| formula | space group | functional | remark | V/N [Å3/atom] | measured |
|---|---|---|---|---|---|
| aluminium chloride | C2/m, #12 | revTPSS | it relaxed far from the starting structure | 29 | volume = 22.09 Å³/atom (diffraction) |
| Nd10OSe14 | I41/acd, #142 | revTPSS | - | 25 | volume = 25.10 Å³/atom (293 K, diffraction) |
| 1T-tin(IV) sulfide | - | optB88-vdW | - | 23 | - |
| lanthanum hexaboride | Pm-3m, #221 | r2SCAN+D4 | - | 10 | volume = 10.26 Å³/atom (diffraction) |